Simulation summary

HSEsol gives Ge₁₅Si [Pm] (uniaxially strained by -4.5% along [010]) a theoretical energy band gap of 0.20 eV.
SevenNet-0+D3(BJ) (machine-learned potential) gives γ-Li₃AsO₄ [Pnma] ((001) plane strained biaxially by +0.75%) a ΔE vs. the undeformed cell of 0.481 meV/atom and an average of the two in-plane principal stresses (tension taken as positive) of 0.941 GPa.
DFT (PBEsol) gives CdZn₄Te₅ [I4̄m2] (pressure: 2 GPa) an a-axis length of 4.289 Å, a c-axis lattice parameter of 30.50 Å, a theoretical density of 5.991 g/cm3, a nearest-neighbor distance averaged over all atoms of 2.616 Å, a distance from tellurium to the closest atom in its first coordination shell of 2.598 Å and a maximum first-shell bond length around tellurium of 2.753 Å.
DFT (LDA) gives PbCrSi [C2] a theoretical energy band gap of 0.00 eV.
DFT (PBEsol) predicts that CsLuC₂O₆ [C2/c] (pressure: 10 GPa) (remark: without LO-TO splitting) has a top zone-centre optical mode of 1563 cm⁻¹.
MACE-MPA-0 (machine-learned potential) predicts that TaVMoO₈ [Cm] (pressure: 2.5 GPa) has a volume per atom of 13.6 Å³/atom.
DFT (PBEsol) gives Cd₅S₃Se₂ [R3m] (uniaxially strained by +0.75% along [0001]) an electron effective mass m* of 0.08 m₀.
PET-OMat-S (machine-learned potential) gives tetragonal SrTiO3 [I4/mcm] (-1.2% biaxial strain in the (001) plane) a ΔE vs. the undeformed cell of 3.397 meV/atom and an average of the two in-plane principal stresses (tension taken as positive) of -3.740 GPa.
DFT (PBE) predicts that Pb₂ZrTiO₆ [I4mm] (uniaxially strained by -1% along [100]) has a c-axis lattice parameter of 8.887 Å, a theoretical density of 7.596 g/cm3, a nearest-neighbor distance averaged over all atoms of 2.041 Å, a distance from titanium to the closest atom in its first coordination shell of 1.784 Å, a maximum first-shell bond length around titanium of 1.984 Å and a mean transverse strain ε_trans of 1.111 %.
DFT (LDA) gives HfTi₃Si₄ [Pm] ((001) plane strained biaxially by -1.5%) a N(E) within ~0.2 eV of EF of 0.287 states/eV per atom, a ΔE vs. the undeformed cell of 6.333 meV/atom and an average of the two in-plane principal stresses (tension taken as positive) of -4.641 GPa.
rev-vdW-DF2 gives NbSi4CGe4 [R3m] a volume per atom of 19.5 Å³/atom.
PBE+D3(BJ) gives Al₂PSb [P4̄m2] a volume per atom of 24.3 Å³/atom.
PBE0@PBE gives wurtzite MgO ((112̄0) plane strained biaxially by +1%) a theoretical direct gap Eg,dir of 5.777 eV. When unstrained MgO (Fm-3m) is measured, the band gap is 7.7 eV (approximate).
PET-MAD-S 1.6 (machine-learned potential) gives Zr₄Si₃Ge [P2/m] a formation enthalpy of -0.58 eV/atom.
DFT (PBEsol) gives BaPbZr2O6 [P4/mmm] (+1.6% uniaxial strain along [001]) a mean transverse strain ε_trans of -0.334 %.
DFT (LDA) gives SiGe₅N₈ [Pm] ((001) plane strained biaxially by +1%) a maximum first-shell bond length around nitrogen of 1.873 Å and an out-of-plane strain ε⊥ for the (001) orientation of -0.859 %.
DFT (PBE) predicts that a two-dimensional (2D) nanosheet of SnGeRhVS₆ has a formation enthalpy of -0.45 eV/atom.
DFT (PBE) predicts that cubic PbZrO₃ (pressure: 8 GPa) has a volume per atom of 14.0 Å³/atom. Experimentally, PbZrO3 (Pbam) at ambient pressure has a volume of 14.25 Å³/atom (300 K, diffraction).
DFT (PBE) predicts that W₂MoN₃ [P3m1] (+2% biaxial strain in (0001), no Poisson relaxation) has a nearest-neighbor distance averaged over all atoms of 2.012 Å, a distance from molybdenum to the closest atom in its first coordination shell of 2.000 Å and a maximum first-shell bond length around molybdenum of 2.080 Å.
DFT (PBEsol) predicts that Li8PbO6 [R-3] (+1.6% uniaxial strain along [0001]) has a volume per atom of 9.3 Å³/atom. Experiment gives unstrained Li8PbO6 (R-3) a volume of 9.24 Å³/atom (diffraction).
rVV10 predicts that W₂Mo₂S₅Se₃ [P3m1] (remark: without LO-TO splitting) has a top zone-centre optical mode of 420 cm⁻¹.
MACE-MPA-0 (machine-learned potential) gives Cd₅S₄Se [R3m] a formation enthalpy of -0.64 eV/atom.
PBE+D3(BJ) predicts that Sr3Fe2O5Br2 [I4/mmm] (+1% biaxial strain in the (001) plane) (remark: not the ground state) has a volume per atom of 16.5 Å³/atom. As measured, unstrained Sr3Fe2O5Br2 (I4/mmm) has a volume of 16.56 Å³/atom (diffraction).
CHGNet 0.3.0 (machine-learned potential) predicts that WTi₃O₈ [C2/m] ((010) plane strained biaxially by +0.75%) has a volume per atom of 11.2 Å³/atom.
DFT (PBE) gives BaZrS₃ [P6₃/mmc] a volume per atom of 25.9 Å³/atom.
hybrid DFT (HSE06) predicts that LaAlO₃ [P3m1] has a theoretical energy band gap of 3.48 eV. Measurements on LaAlO3 (R-3c) find a band gap of 5.6 eV (single crystal, optical measurement).
MACE-MPA-0 (machine-learned potential) gives Pb₂Mg₃As₂O₂ [I4/mmm] a volume per atom of 19.1 Å³/atom.
DFT (PBEsol) predicts that ScInGa₂O₆ [R3] has an a-axis length of 5.193 Å, a c-axis lattice parameter of 14.04 Å, a theoretical density of 6.008 g/cm3 and a nearest-neighbor distance averaged over all atoms of 1.977 Å.
DFT (LDA) gives rutile-type ZrO2 [P42/mnm] a volume per atom of 12.5 Å³/atom. Experiment gives ZrO2 (P21/c) a volume of 11.74 Å³/atom (diffraction).
rigid-ion Morse (force field) predicts that cubic BaTiO₃ (initial space group: Pm-3m) has a total energy with respect to the P4mm structure of 0.00 meV/atom.
SevenNet-l3i5 (machine-learned potential) gives Mg3HgF8 [C2/m] a Voigt–Reuss–Hill shear modulus of 33.72 GPa and an E_VRH of 88.53 GPa.
DFT (PBE) gives CsNaF₂ [R3̄m] (remark: doubtful) a hole effective mass (harmonic mean over directions) of 2.250 m₀.